{"compound": "gamma-TiAl", "method": "r2SCAN", "mean atomic volume [Å³ per atom]": 16.1}
{"compound": "Sn2SSe3", "space_group": "C2/m", "method": "LDA", "mean atomic volume [Å³ per atom]": 23.9}
{"compound": "NaAg2CuI4", "space_group": "P-42m, tetragonal", "method": "PBE", "mean atomic volume [Å³ per atom]": 36.0}
{"compound": "D03 FeCo3", "method": "MEAM (force field)", "mean atomic volume [Å³ per atom]": 11.3}
{"compound": "ordered InAs0.25P0.75", "space_group": "P-43m, cubic", "method": "MACE-MPA-0 (machine-learned potential)", "mean atomic volume [Å³ per atom]": 27.4}
{"compound": "Sn2SiGe", "space_group": "P-4m2", "method": "PET-MAD-S 1.6 (machine-learned potential)", "mean atomic volume [Å³ per atom]": 28.2}
{"compound": "Cs2AgGaF6", "space_group": "Fm-3m", "method": "WC", "mean atomic volume [Å³ per atom]": 16.8}
{"compound": "Ti3Pt3GeSi2", "space_group": "P-62m, hexagonal", "method": "PBE", "mean atomic volume [Å³ per atom]": 15.5}
{"compound": "Li4AsVO6", "space_group": "C2", "method": "PET-OMat-S (machine-learned potential)", "mean atomic volume [Å³ per atom]": 9.0}
{"compound": "InAl2SbAs2", "space_group": "Imm2, orthorhombic", "method": "r2SCAN", "mean atomic volume [Å³ per atom]": 26.7}
{"compound": "Ba2Pd4PNSb2", "space_group": "P4mm, tetragonal", "method": "PET-OMat-S (machine-learned potential)", "remark": "doubtful: it relaxed to a cell whose proportions differ from the given one's by over 8%", "mean atomic volume [Å³ per atom]": 22.6}
{"compound": "rock-salt YN", "space_group": "Fm-3m", "method": "PBEsol", "mean atomic volume [Å³ per atom]": 14.4, "lab value": "volume = 14.50 Å³/atom (diffraction)"}
{"compound": "tetragonal BaFe2As2", "space_group": "I4/mmm, tetragonal", "method": "MACE-MPA-0 (machine-learned potential)", "mean atomic volume [Å³ per atom]": 19.6, "lab value": "volume = 20.43 Å³/atom (293 K, diffraction)"}
{"compound": "TaNbCN", "space_group": "Cm, monoclinic", "method": "PET-OMAD-S (machine-learned potential)", "mean atomic volume [Å³ per atom]": 11.0}
{"compound": "Sn5SiGe6", "space_group": "P31m, trigonal", "method": "PBEsol", "mean atomic volume [Å³ per atom]": 27.1}
{"compound": "Ta2Nb3VN6", "space_group": "P3", "method": "PBEsol", "mean atomic volume [Å³ per atom]": 10.9}
{"compound": "BaSbCl", "space_group": "Cc, monoclinic", "method": "PET-OMAD-S (machine-learned potential)", "mean atomic volume [Å³ per atom]": 35.9}
{"compound": "ordered Na1.5Li0.5O", "space_group": "Pn-3m, cubic", "method": "PBEsol", "mean atomic volume [Å³ per atom]": 12.8}
{"compound": "Co2SbAsSe2", "space_group": "P2_1, monoclinic", "method": "PET-OMat-S (machine-learned potential)", "mean atomic volume [Å³ per atom]": 17.2}
{"compound": "ZrScAgHg5", "space_group": "Amm2", "method": "PBEsol", "mean atomic volume [Å³ per atom]": 20.1}
{"compound": "inverse Heusler Mn2RuSi", "space_group": "F-43m, cubic", "method": "MACE-MPA-0 (machine-learned potential)", "mean atomic volume [Å³ per atom]": 12.1}
{"compound": "Fe2CoPt2Mn3", "space_group": "C2/m, monoclinic", "method": "MACE-MPA-0 (machine-learned potential)", "mean atomic volume [Å³ per atom]": 13.2}
{"compound": "Ag2PdSn", "space_group": "Pmmn, orthorhombic", "method": "PET-MAD-S 1.6 (machine-learned potential)", "mean atomic volume [Å³ per atom]": 17.8}
{"compound": "o-HfO2", "space_group": "Pca2_1, orthorhombic", "method": "MACE-MPA-0+D3(BJ) (machine-learned potential)", "mean atomic volume [Å³ per atom]": 11.1, "lab value": "HfO2 (P21/c): volume = 11.53 Å³/atom (diffraction)"}